Simulation summary

| Formula | Space group | Method | Mean atomic volume [Å^3/atom] | lab value |
|---|---|---|---|---|
| Pr2Co15Al2 | #166 | r²SCAN | 13.3 | - |
| C11H15N5S | #2 | r2SCAN+rVV10 | 9.1 | - |
| Ba4RhO6 | #139 | r²SCAN | 17.5 | - |
| Sc4InGeC2 | #187 | r²SCAN | 17.6 | - |
| K4Pa3PuTe8 | R-3m | r2SCAN+rVV10 | 35.8 | - |
| YbCu2Mo3O12 | #11 | r2SCAN+U | 13.5 | volume = 13.51 Å³/atom (diffraction) |
| cubic Sr2NiWO6 | #225 | r2SCAN+U | 12.3 | Sr2NiWO6 (I4/m): volume = 12.22 Å³/atom (diffraction) |
| NaBiMnF6 | #163 | r2SCAN+U | 14.8 | - |
| RuPtGa2 | #123 | r²SCAN | 14.0 | - |
| CaAgSn2Se4 | #10 | r2SCAN+rVV10 | 24.8 | - |
| Zr2Cr4Ga3C3 | #15 | r²SCAN | 12.7 | - |
| Y2PtZn2 | #12 | r²SCAN | 21.2 | - |
| RaSr5O6 | C2/m | r²SCAN | 18.2 | - |
| CaSeO4 | #181 | r²SCAN | 16.4 | - |
| La2MgAlN | #123 | r²SCAN | 23.3 | - |
| MnGaF5 | #15 | r2SCAN+U | 12.8 | - |
| Tl3Mg2PaTe6 | #12 | r2SCAN+rVV10 | 32.4 | - |
| MgV3O4F4 | #6 | r2SCAN+U | 11.6 | - |
| NbFeNi | #74 | r²SCAN | 13.2 | - |
| SrAg3In2 | P63/mmc | r²SCAN | 24.0 | - |
| Mg5Rh4Au | #123 | r²SCAN | 15.2 | - |
| CsYCdCl6 | P312 | r2SCAN+rVV10 | 34.3 | - |
| CrV2Se6 | #12 | r2SCAN+rVV10 | 20.8 | - |
| Sr6Au(CN2)2N3 | P21212 | r²SCAN | 17.7 | - |